{"compound": "NaAgF3", "space_group": "Pnma", "method": "r²SCAN", "E_form [eV per atom]": -1.98}
{"compound": "NiPO4", "space_group": "C2/c", "method": "r²SCAN", "E_form [eV per atom]": -1.76}
{"compound": "LiInO2", "space_group": "I41/amd", "method": "r²SCAN", "E_form [eV per atom]": -1.94}
{"compound": "Rb₂LiLuSb₂", "space_group": "Ibam", "method": "r²SCAN", "E_form [eV per atom]": -0.86}
{"compound": "GdS₂", "space_group": "P4/nmm", "method": "GGA-PBE", "E_form [eV per atom]": -1.70}
{"compound": "CsNpO₄", "space_group": "Cmcm", "method": "GGA-PBE", "E_form [eV per atom]": -2.46}
{"compound": "KBaUTe₃", "space_group": "C2/m", "method": "GGA-PBE", "E_form [eV per atom]": -1.14}
{"compound": "Sr₂NiNbO₆", "space_group": "I4/m", "method": "r²SCAN", "E_form [eV per atom]": -2.68}
{"compound": "LuCo4Cd", "space_group": "F-43m", "method": "r²SCAN", "E_form [eV per atom]": -0.08}
{"compound": "AgPt₂O₄", "space_group": "R3̄m", "method": "r²SCAN", "E_form [eV per atom]": -0.42}
{"compound": "MoSiI₂Br₅", "space_group": "P2₁", "method": "r2SCAN+U+rVV10", "E_form [eV per atom]": -0.75}
{"compound": "Cs₂CuInCl₆", "space_group": "P6₃mc", "method": "r2SCAN+rVV10", "E_form [eV per atom]": -1.72}
{"compound": "perovskite SrGeO₃", "method": "r²SCAN", "E_form [eV per atom]": -2.44}
{"compound": "MnBi₂", "space_group": "I4/mcm", "method": "r²SCAN", "E_form [eV per atom]": 0.09}
{"compound": "Cs2PtHg", "space_group": "Cmcm", "method": "GGA-PBE", "E_form [eV per atom]": -0.12}
{"compound": "TiFeAs", "space_group": "Pnma", "method": "GGA-PBE", "E_form [eV per atom]": -0.69}
{"compound": "Na₂Li₂Ag₂S₃", "space_group": "Cmcm", "method": "GGA-PBE", "E_form [eV per atom]": -0.86}
{"compound": "Li₂NiP", "space_group": "P6₃/mmc", "method": "r²SCAN", "E_form [eV per atom]": -0.65}
{"compound": "Co₂Al₂Se₂S₃", "space_group": "C2", "method": "r²SCAN", "E_form [eV per atom]": -0.81}
{"compound": "LiFePdF₆", "space_group": "P4₂nm", "method": "r²SCAN", "E_form [eV per atom]": -2.34}
{"compound": "cubic elpasolite Cs2NaLaBr6", "space_group": "Fm-3m", "method": "r²SCAN", "E_form [eV per atom]": -2.12}
{"compound": "Pb₂GeSe₄", "space_group": "Ama2", "method": "HSEsol", "E_form [eV per atom]": -0.46}
{"compound": "famatinite-type Cu₃AsSe₄", "method": "r²SCAN", "E_form [eV per atom]": -0.19, "experimental value": "formation enthalpy -150 kJ/mol (at 298 K, by electromotive force measurements)"}
{"compound": "Si₂O₃ClF", "space_group": "P1", "method": "r2SCAN+rVV10", "E_form [eV per atom]": -2.81}
{"compound": "ZrTaNbTe6", "space_group": "P312", "method": "r2SCAN+D4", "E_form [eV per atom]": -0.64}
{"compound": "Hf₂GeSiSe₂", "space_group": "P4/nmm", "method": "r²SCAN", "E_form [eV per atom]": -1.06}
{"compound": "CaTa2O6", "space_group": "P2/c", "method": "r²SCAN", "E_form [eV per atom]": -3.25}
{"compound": "CsK₃F₄", "space_group": "R3̄m", "method": "HSE", "E_form [eV per atom]": -2.75}
{"compound": "PtSnTe", "space_group": "Pca2₁", "method": "r²SCAN", "E_form [eV per atom]": -0.57}
{"compound": "CoI₂", "space_group": "P4₂/nmc", "method": "r2SCAN+rVV10", "E_form [eV per atom]": -0.25, "experimental value": "CoI2 (P-3m1): formation enthalpy -88.7 kJ/mol (298 K)"}
{"compound": "TaOs", "space_group": "P4/mmm", "method": "r²SCAN", "E_form [eV per atom]": -0.26}
{"compound": "Cs₂KP₇", "space_group": "P1", "method": "r²SCAN", "E_form [eV per atom]": -0.51}